DFT results

compound	space group	method	atomic volume [Å³ per atom]	expt.
SnTe₄Zr	P-3m1	PBE+D3(BJ)	29.9	-
rock-salt GeSe	-	rVV10	23.6	GeSe (Pnma): volume = 22.91 Å³/atom (diffraction)